Simulation summary

MgFeNi2C in P4/mmm, under uniaxial strain of -1% in the [100] direction; LDA; density of states within about 0.2 eV of the Fermi level 0.606 states/eV per atom; largest spin moment on one atom 0.000 μB
Rh3ZnGa2 in P4/mmm; LDA; density of states within about 0.2 eV of the Fermi level 0.221 states/eV per atom
L12 Ni3Pd; LDA+SOC; density of states within about 0.2 eV of the Fermi level 1.797 states/eV per atom; largest spin moment on one atom 0.644 μB; largest orbital moment on one atom, in size 0.055 μB
Sc6Al2CO in Fm-3m; HSEsol; density of states within about 0.2 eV of the Fermi level 0.402 states/eV per atom; shear modulus (Hill average) 91.89 GPa; Young's modulus (Hill average) 217.0 GPa; elastic constant C11 236.6 GPa; elastic constant C12 51.71 GPa; elastic constant C44 91.51 GPa
Ag5Pd in R32, in the Ag5In lattice; r2SCAN; density of states within about 0.2 eV of the Fermi level 0.275 states/eV per atom
Ru2Ni in P-3m1, +2.4% biaxial strain in the (0001) plane; HISS; density of states within about 0.2 eV of the Fermi level 0.916 states/eV per atom; mean Fermi velocity 5.155 10⁵ m/s
TiNiPd2 in P4/mmm, at a pressure of 6 GPa; r2SCAN; density of states within about 0.2 eV of the Fermi level 0.413 states/eV per atom; mean Fermi velocity 2.384 10⁵ m/s
Zn2Y in P6/mmm; LDA; density of states within about 0.2 eV of the Fermi level 0.726 states/eV per atom; mean Fermi velocity 4.529 10⁵ m/s
TiTa2Nb5 in I4/mmm; r2SCAN; density of states within about 0.2 eV of the Fermi level 1.540 states/eV per atom
Hf2Ti2Al3 in P6/mmm; mBEEF; density of states within about 0.2 eV of the Fermi level 0.478 states/eV per atom
Co3PtGeSi3 in R3, in the Co3NiGeSi3 lattice; r2SCAN; density of states within about 0.2 eV of the Fermi level 0.408 states/eV per atom
Hf2GeAs3 in P-4m2; LDA; density of states within about 0.2 eV of the Fermi level 0.325 states/eV per atom
Heusler TiCo2Al in Fm-3m, -1% uniaxial strain along [110]; vdW-DF-cx; density of states within about 0.2 eV of the Fermi level 0.560 states/eV per atom; mean Fermi velocity 2.853 10⁵ m/s; spin polarisation near the Fermi level 42.36 %; largest spin moment on one atom 0.505 μB [measured: unstrained TiCo2Al (Fm-3m): ordered moment = 0.35 μB (for Co)]
TiNb3C4 in Pm-3m, in the Nb3CrC4 lattice; SCAN+rVV10; density of states within about 0.2 eV of the Fermi level 0.309 states/eV per atom
Ta2V3 in Fmmm; AM05; density of states within about 0.2 eV of the Fermi level 1.385 states/eV per atom
inverse Heusler Mn2NiGa in F-43m; PBEsol+SOC; density of states within about 0.2 eV of the Fermi level 1.633 states/eV per atom; largest spin moment on one atom 3.310 μB; largest orbital moment on one atom, in size 0.045 μB
Ca6InGaO2 in Fm-3m, at a pressure of 4 GPa; vdW-DF-C09; density of states within about 0.2 eV of the Fermi level 0.747 states/eV per atom
1T-niobium(IV) selenide; r2SCAN+D3(BJ); density of states within about 0.2 eV of the Fermi level 0.599 states/eV per atom; mean Fermi velocity 4.552 10⁵ m/s
Ta4InGeN2 in P-6m2; LDA; density of states within about 0.2 eV of the Fermi level 0.426 states/eV per atom
CuRh3 in P4/mmm; PBEsol; density of states within about 0.2 eV of the Fermi level 1.023 states/eV per atom; mean Fermi velocity 3.849 10⁵ m/s; shear modulus (Hill average) 128.9 GPa; Young's modulus (Hill average) 330.6 GPa; elastic constant C11 451.4 GPa; elastic constant C12 130.4 GPa
ordered Ta0.5Nb2.5Co in I4/mmm; PBEsol+SOC; density of states within about 0.2 eV of the Fermi level 1.118 states/eV per atom
LaPdP in I41md; r2SCAN+rVV10; density of states within about 0.2 eV of the Fermi level 0.356 states/eV per atom
YScGe2 in Amm2; r2SCAN; density of states within about 0.2 eV of the Fermi level 0.475 states/eV per atom; mean Fermi velocity 4.764 10⁵ m/s
WPtS2Se2 in C2/m; r2SCAN+rVV10; density of states within about 0.2 eV of the Fermi level 0.427 states/eV per atom
Cr3Al in Fm-3m, in the Co3Al lattice; r2SCAN+rVV10 (remark: doubtful); density of states within about 0.2 eV of the Fermi level 0.199 states/eV per atom; mean Fermi velocity 2.929 10⁵ m/s; spin polarisation near the Fermi level -67.46 %; largest spin moment on one atom 2.202 μB
InHf2Ti in P4/mmm; HSE06; density of states within about 0.2 eV of the Fermi level 0.588 states/eV per atom; mean Fermi velocity 4.392 10⁵ m/s
PtPdAgMg in Pmmm; HSE06; density of states within about 0.2 eV of the Fermi level 0.300 states/eV per atom; mean Fermi velocity 8.311 10⁵ m/s; shear modulus (Hill average) 50.14 GPa; Young's modulus (Hill average) 133.5 GPa; Poisson's ratio (Hill average) 0.332; longitudinal speed of sound in a polycrystal 4.189 km/s
HfZr2Cu in P4/mmm, under biaxial strain of +0.8% in the (001) plane; PBEsol; density of states within about 0.2 eV of the Fermi level 0.850 states/eV per atom; mean Fermi velocity 2.947 10⁵ m/s; energy relative to the unstrained cell 1.126 meV/atom; mean in-plane stress, positive in tension 1.051 GPa
Ta3NbAsBi3 in Cm; HSE06; density of states within about 0.2 eV of the Fermi level 0.250 states/eV per atom
SrPdAu4 in P-6m2; r2SCAN; density of states within about 0.2 eV of the Fermi level 0.260 states/eV per atom; Drude plasma energy (mean over directions) 4.987 eV; Drude plasma energy (in the basal plane) 4.837 eV; Drude plasma energy (along c) 5.275 eV; resistivity times mean free path, ρλ (mean over directions) 17.56 10⁻¹⁶ Ω m²; resistivity times mean free path, ρλ (in the basal plane) 19.01 10⁻¹⁶ Ω m²
Y2RhNi in P4/mmm; PBEsol (remark: doubtful); density of states within about 0.2 eV of the Fermi level 0.530 states/eV per atom
PdNb2Se6 in C2/m; r2SCAN+rVV10; density of states within about 0.2 eV of the Fermi level 0.154 states/eV per atom